[revPBE] FePd3 [Pm-3m, No. 221], lattice parameters set to FeNi3 values: DOS at the Fermi level = 0.863 states/eV per atom, average vF = 3.011 10⁵ m/s, spin polarisation in the vicinity of the Fermi level = -49.97 %, maximum local spin moment = 2.960 μ_B; vs experiment: unstrained FePd3 (AuCu3 type, Pm-3m): ordered moment 2.73 μB (for Fe, literature value, atomic order possibly incomplete)
[r2SCAN+D3(BJ)] TaWS2Se2 [P-6m2, No. 187], ε_biax = +1.5% in the (0001) plane: mean atomic volume = 20.5 A^3/atom
[PET-OMAD-S (machine-learned potential)] TiHfCN [P4/mmm], +1.5% biaxial strain in the (001) plane: mean atomic volume = 11.0 A^3/atom
[PBE] TaMoCo6 [P4/mmm, No. 123], ε_biax = +4.5% in the (001) plane: lattice strain Δd/d0 of the (001) planes = -4.209 %
[PBEsol] rock-salt VO [Fm-3m, No. 225], ε_biax = +3% in the (110) plane: mean atomic volume = 9.3 A^3/atom; vs experiment: unstrained VO (Fm-3m): volume 8.74 Å³/atom (diffraction)
[r2SCAN+D3(BJ)-ATM] Zn2SeS [P3m1, No. 156], +1% strain applied along the [11-20] axis: mean atomic volume = 21.0 A^3/atom
[GW (G0W0 from PBE)] YTaO4 [P-4m2, No. 115]: theoretical bandgap energy = 3.62 eV; vs experiment: YTaO4 (P2/c): optical gap 5.1 eV (at an unstated temperature, from absorption and luminescence, on a powder)
[PBE0@PBE] 6H-ZnS [P63mc], started as P63mc (form 1): theoretical Eg (direct) = 4.192 eV; vs experiment: band gap 3.84 eV (6H)
[PBEsol] w-InN, under 4.5 GPa (remark: without LO-TO splitting): top zone-centre optical mode = 586 1/cm; vs experiment: InN (F-43m): highest zone-centre phonon 457 cm⁻¹ (film, Raman scattering)
[PBE] Re3Te2Se2Br, 2D form, biaxial strain ε∥ = +1%: energy relative to the unstrained structure = 1.046 meV atom⁻¹, mean normal membrane stress (tension positive) = 0.778 N/m
[PET-MAD-S 1.6+D3(BJ) (machine-learned potential)] PbZn5S3Se3 [Cm, No. 8]: ΔEf = -0.81 eV/atom
[MACE-MPA-0 (machine-learned potential)] Li2AsBiO6 [R3, No. 146]: mean atomic volume = 11.4 A^3/atom
[optB88-vdW] Pt4SiGe3 [Pm, No. 6], ε_biax = +3% in the (001) plane: mean atomic volume = 17.4 A^3/atom
[PBE] Ga6AlP2As5 [Cm, No. 8], +0.5% strain applied along the [100] axis: longest Al–X distance (X = first-shell neighbor) = 2.480 angstrom, average strain perpendicular to the loading direction = -0.142 %
[MS2] Y2AlInN4 [I-4m2]: harmonic average of the effective mass of holes over crystal directions = 0.790 mₑ
[PBE0@PBE] CuPt-ordered InAlP2 [R3m, No. 160]: theoretical bandgap energy = 2.68 eV; vs experiment: In0.5Al0.5P (zincblende random alloy, F-43m): smallest direct gap 2.6 eV (film, low-temperature optical absorption)
[PBE] GeIn2S2Te2 [Imm2]: ρ = 4.945 g/cc, average nearest-neighbor distance = 2.644 angstrom, lattice constant a = 5.265 angstrom, cell length b = 5.750 angstrom, unit-cell parameter c = 13.79 angstrom, average distance from the In site to its first coordination shell = 2.883 angstrom
[PBEsol] WB4 [Immm, No. 71], +1.5% biaxial strain parallel to (001), zero out-of-plane strain: frequency of the lowest Γ-point optical mode (negative values denote imaginary frequencies) = 290.1 1/cm
[PBE+D3(BJ)] Sn4S5Se3 [P3m1, No. 156], ε_biax = +1% in the (0001) plane: lattice constant a = 3.763 angstrom, unit-cell parameter c = 23.39 angstrom, ρ = 5.047 g/cc, average nearest-neighbor distance = 2.641 angstrom, shortest Se–neighbor distance in the first coordination shell = 2.700 angstrom, longest Se–X distance (X = first-shell neighbor) = 2.708 angstrom
[PBE] NiAs-type CrSb [P63/mmc, No. 194], ISPIN = 1: lattice constant a = 4.183 angstrom, unit-cell parameter c = 4.913 angstrom, ρ = 7.752 g/cc, average nearest-neighbor distance = 2.583 angstrom; vs experiment: CrSb (NiAs type, P63/mmc): a = 4.11, c = 5.44 Å; CrSb (hexagonal, P63/mmc): density 7.11 g/cm³ (298 K)
[PBEsol] Cd2Zn8S8TeSe [Pm, No. 6], +1.5% axial strain along [100] at fixed cross-section: harmonic average of the effective mass of holes over crystal directions = 0.306 mₑ, energy relative to the unstrained structure = 1.295 meV atom⁻¹, uniaxial stress σ (positive in tension) = 1.548 GPa
[r2SCAN] Sr2TiFeO6 [Fm-3m, No. 225], +3% strain applied along the [110] axis: mean atomic volume = 11.8 A^3/atom
[MACE-MPA-0 (machine-learned potential)] Cs2HgS2 [Pbam, No. 55], ε_biax = -1.2% in the (010) plane: energy relative to the unstrained structure = 0.738 meV atom⁻¹, mean in-plane normal stress in the tension-positive convention = -0.248 GPa
[PET-OMat-S (machine-learned potential)] SiSn [P63/mmc]: relative energy E_rel (reference: P3m1 structure) = 227.4 meV atom⁻¹
[r2SCAN] hexagonal PdTe (remark: without LO-TO splitting): top zone-centre optical mode = 166 1/cm
[r2SCAN+rVV10] AlB3N2As2 [P3m1, No. 156]: ρ = 3.906 g/cc, average nearest-neighbor distance = 1.902 angstrom, lattice constant a = 2.620 angstrom, unit-cell parameter c = 16.97 angstrom, average distance from the As site to its first coordination shell = 2.666 angstrom
[MS2] beta-LiAl: electronic density of states near the Fermi level (within about 0.2 eV) = 0.097 states/eV per atom
[PET-OMAD-S (machine-learned potential)] Sc3Ga2N5 [C2/m, No. 12]: ΔEf = -1.28 eV/atom
[PET-OMAD-S (machine-learned potential)] ZrTa [P-3m1, No. 164] (remark: without LO-TO splitting): top zone-centre optical mode = 174 1/cm
[PBEsol] InGaTe2 [I222, No. 23], +2.4% biaxial strain parallel to (001), zero out-of-plane strain: average nearest-neighbor distance = 2.884 angstrom, shortest In–neighbor distance in the first coordination shell = 2.825 angstrom, longest In–X distance (X = first-shell neighbor) = 3.549 angstrom
[PET-MAD-S 1.6 (machine-learned potential)] TaP [P-6m2, No. 187] (remark: without LO-TO splitting): top zone-centre optical mode = 357 1/cm; vs experiment: TaP (non-centrosymmetric body-centred tetragonal (NbAs type), I41md): highest zone-centre phonon 410.9 cm⁻¹ (single crystal, 300 K, polarized micro-Raman)
[LDA] CO2 [Fd-3m, No. 227]: frequency of the lowest Γ-point optical mode (negative values denote imaginary frequencies) = -406.8 1/cm, average electronic part of the relative permittivity = 2.863